Calculated properties

When orthorhombic V$_4$SiO$_6$ (Pnma) is calculated with r²SCAN+U, the magnetic moment per atom is 0.00 μ_B/atom.

When orthorhombic In$_3$C$_2$ (Pmmm) is calculated with r2SCAN meta-GGA, the magnetic moment per atom is 0.00 μ_B/atom.

When SrMg5Ge3 (P63/m) is calculated with r2SCAN meta-GGA, the formation energy from the elements is -0.37 eV atom⁻¹.

We ran r2SCAN meta-GGA on NbSi2N4 (P63/mmc) and found that its crystallographic density D$_x$ is 4.50 g/cc, its signed distance to the hull of all other phases (positive above) is 108 meV per atom and its cohesive energy of the solid is 6.14 eV atom⁻¹.

When orthorhombic VMg$_3$N$_2$Se$_2$ (Pca2$_1$) is calculated with r²SCAN+rVV10, the volume per atom is 16.2 A^3/atom.

When monoclinic NiBi$_2$SrSe$_5$ (P2$_1$/m) is calculated with r2SCAN meta-GGA, the formation energy from the elements is -0.80 eV atom⁻¹.

We ran r²SCAN+rVV10 on YIF8 (P-1) and found that its magnetic moment per atom is 0.00 μ_B/atom.

We ran r²SCAN+U on orthorhombic FeMnO$_3$ (Ibca) and found that its calculated smallest direct gap is 1.32 eV.

We ran r2SCAN meta-GGA on orthorhombic Mn$_2$CuS$_3$ (Ibam) and found that its shear modulus G is 16 GPa and its elastic modulus is 43 GPa.

When monoclinic Mo$_2$Si$_2$O$_7$ (P2$_1$/c) is calculated with r²SCAN+U, the volume per atom is 11.7 A^3/atom.

When orthorhombic VCuRb$_2$O$_4$ (Pnma) is calculated with r2SCAN meta-GGA, the volume per atom is 18.4 A^3/atom.

In the lab, CdTe (F-43m) shows a volume of 34.01 Å³/atom (diffraction). When orthorhombic CdTe (cadmium telluride) (Pnma) is calculated with r²SCAN+rVV10, the volume per atom is 35.6 A^3/atom.